KZnSO4F (C2/c) / r²SCAN / mean atomic volume: 13.0 Å3/atom
BaCaAuSb (F$\bar{4}$3m, no. 216) / PBEsol0 / calculated E$_g$^dir: 1.743 eV
PdPtIn$_2$ (Fm$\bar{3}$m, no. 225) / AM05 (remark: doubtful: it includes the strain energy of another functional's geometry) / formation energy per atom: -0.44 eV atom⁻¹
Ti$_2$AgAl$_3$ (Cmmm, no. 65) / HSE06 / mean density of states in a window of roughly ±0.2 eV centred on E$_F$: 0.282 states/eV per atom / Voigt–Reuss–Hill shear modulus: 74.15 GPa / Young's modulus (Voigt–Reuss–Hill average): 183.6 GPa / isotropic Poisson ratio (VRH): 0.238 / polycrystalline P-wave velocity: 6.632 km s⁻¹ / transverse elastic wave velocity in the polycrystal: 3.890 km s⁻¹
ZnAl2SnO6 (P-3m1) / HSEsol / calculated band gap: 0.57 eV
Ag$_3$TaSSe$_3$ (R3m, no. 160) / HSE06 / calculated band gap: 2.47 eV
FrRbAg$_2$Te$_2$ (P$\bar{3}$m1, no. 164), at a pressure of 3 GPa / PBEsol (remark: without LO-TO splitting) / highest optical phonon frequency at Γ: 161 1/cm
calcium silicon nitride (I$\bar{4}$2d, no. 122) / r²SCAN / hole conductivity effective mass (directional harmonic mean): 1.313 m₀ / Voigt–Reuss–Hill shear modulus: 85.21 GPa / Young's modulus (Voigt–Reuss–Hill average): 215.2 GPa / c$_{11}$: 358.8 GPa / c$_{12}$: 70.93 GPa
Mn3Si (Pm-3n) / PBEsol+SOC / total magnetic moment per atom: 0.40 μ_B/atom
GeSi$_5$C$_5$Sn (P3m1, no. 156), at a pressure of 20 GPa / rMS-RPBEl / mean density of states in a window of roughly ±0.4 eV centred on E$_F$: 0.117 states/eV per atom
Zn2GeSiN4 (I-4), -3% biaxial strain in the (001) plane, other dimensions held / r²SCAN / energy relative to the unstrained structure: 29.59 meV per atom / half-trace of the in-plane stress tensor (compression negative): -15.35 GPa
aluminum orthoarsenate (F$\bar{4}$3m, no. 216) / PET-OMAD-S (machine-learned potential) / bulk modulus B$_0$: 105 GPa [experiment: AlAsO4 (low-quartz type, P3121): bulk modulus 36 GPa (single crystal, single-crystal X-ray diffraction in diamond-anvil cell)]
YVOSe$_2$ (C2/m, no. 12) / r²SCAN / mean atomic volume: 18.0 Å3/atom
VW$_2$MoSi$_8$ (Cmmm, no. 65) / PBEsol / mean atomic volume: 13.1 Å3/atom
HfAuLi$_2$ (F$\bar{4}$3m, no. 216) / PBEsol (remark: without LO-TO splitting) / highest optical phonon frequency at Γ: 401 1/cm
Ni$_2$InSn (Cmcm, no. 63) / HSE06 / calculated band gap: 0.00 eV
SbF3 (Ama2), at 2 GPa / PET-OMAD-S+D3(BJ) (machine-learned potential) (remark: doubtful: it relaxed to a cell whose proportions differ from the given one's by over 8%) / mean atomic volume: 13.9 Å3/atom [experiment: SbF3 (Ama2) at ambient pressure: volume 16.76 Å³/atom (diffraction)]
ZrRhNiZn (F$\bar{4}$3m, no. 216) / HSE06 / mean atomic volume: 14.8 Å3/atom
GeClBr (Pnma, no. 62), at the lattice parameters of GeClI / LDA / calculated E$_g$^dir: 2.440 eV
Cd$_3$Zn$_2$STe$_4$ (Cm, no. 8), biaxially strained by -2.4% in the (010) plane / PET-MAD-S 1.6 (machine-learned potential) / mean atomic volume: 29.5 Å3/atom
rock-salt aluminium nitride, biaxially strained by +1% in the (001) plane / PET-OMat-S (machine-learned potential) / mean atomic volume: 8.5 Å3/atom [experiment: unstrained AlN (P63mc): volume 10.43 Å³/atom (diffraction)]
LaLuAg$_2$O$_2$ (Imma, no. 74) / HSE06 / calculated band gap: 0.00 eV
Ba$_2$AsTaO$_6$ (Fm$\bar{3}$m, no. 225) / PBEsol / electron effective mass: 0.67 m₀
Zn$_2$GeSiSb$_3$As (P1, no. 1) / PBEsol / mean atomic volume: 26.0 Å3/atom